crystal	symmetry	case	functional	theoretical band gap [eV]	observed
LuNi4P2(001)	No. 136	7.1 Å film	DFT-r2SCAN	0.0	bulk LuNi4P2 (P42/mnm): band gap = 0 eV (a metal, no gap)
CuPt-ordered InAlP2	R3m	-	HSEsol	2.0	In0.5Al0.5P (zincblende random alloy, F-43m): smallest direct gap = 2.6 eV (film, low-temperature optical absorption)
InGaSTe	-	sheet	DFT-HSE06	2.4	-
AuAg9InBi	No. 38	-	DFT-PBEsol	0.0	-
GeSi2O6	No. 5	-	DFT-r2SCAN	5.2	-
LaLuCO(11-20)	No. 160	3.6 Å film	revPBE+D3(BJ)	0.4	-
NbW3Se4Te4	No. 6	-	optB88-vdW	0.0	-
Zr2CN	P4/mmm	-	DFT (LDA)	0.0	-
α-NaS	P-62m	(10-10) surface, 4.4 Å film	DFT-PBE	1.2	-
ZrHf2O6	No. 21	-	HSE06@PBE	6.1	-
CaMgO2	P4/mmm	-	DFT-HSE06	4.7	-
WMoTe4	No. 12	-	DFT (LDA)	0.8	-
tetragonal tungsten silicide(110)	No. 139	9.0 Å film	AM05	0.0	WSi2 (hexagonal, P6222): band gap = 0.4 eV (film, thermal gap from intrinsic region above 800 K, metastable phase, sheet resistivity vs temperature)
NaLiS2(010)	No. 12	4.6 Å film	DFT (LDA)	1.8	-
GeSSe	No. 156	sheet, 1 layer	DFT-HSE06	0.8	-
GaAlAsP	No. 24	-	GW (G₀W₀@PBE)	2.0	-
Al2Cu(110)	No. 47	6.5 Å film	AM05	0.0	bulk Al2Cu (Al2Cu type, I4/mcm): band gap = 0 eV (a metal, no gap)
α-LiFeO2-type lithium indate(001)	-	4.8 Å film	HSE06@PBE	2.1	bulk LiInO2 (tetragonal, I41/amd): band gap = 4.0 eV (powder, UV-vis diffuse reflectance)
titanium orthosilicate (TiSiO4)	No. 65	(010) facet, 12.7 Å film	DFT (LDA)	1.0	-
rocksalt lead monoselenide	-	-	DFT-r2SCAN	0.7	band gap = 0.27 eV (approximate)
SiGe3	P-4m2	-	DFT-HSE06	0.9	-
rocksalt calcium monoselenide	No. 225	-	rVV10	2.0	band gap = 3.85 eV (NaCl structure, 2 K, indirect, X-Gamma)
β-zirconium chloronitride	-	sheet, 2 layers	LDA (VWN)	1.8	bulk ZrNCl (R-3m): band gap = 3.0 eV
layered LiMoO2(11-20)	No. 166	8.3 Å film	LDA (VWN)	0.0	-
LaOI	P4/nmm	sheet, 1 layer	PBE+D3(BJ)	3.5	bulk LaOI (P4/nmm): optical gap = 4.82 eV (powder, diffuse reflectance edge)
rock-salt NaBr	Fm-3m	-	HSE06@PBE	5.3	optical gap = 6.7 eV (lowest absorption peak)
GaInO3	R-3	(0001) surface, 4.7 Å film	PBE0@PBE	3.7	bulk GaInO3 (β-Ga2O3 type, C2/m): band gap = 3.3 eV (approximate)
bismuth(III) bromide (BiBr3)	No. 162	sheet, 2 layers	HSE03	3.4	-
CuPt-ordered GaAlAs2(11-20)	-	8.0 Å film	HSE06@PBE	1.7	-
ZrSSe	No. 156	sheet, 3 layers	HSE06@PBE	1.5	bulk ZrSSe (alloy, P-3m1): band gap = 1.32 eV (optical absorption)
CdZn2O3	No. 44	-	PBE0@PBE	2.4	-
sodium bismuth disulfide (NaBiS2)	No. 166	(11-20) facet, 8.0 Å film	LAK	2.2	NaBiS2 (alloy, Fm-3m): band gap = 1.4 eV (nanostructure, optical absorption)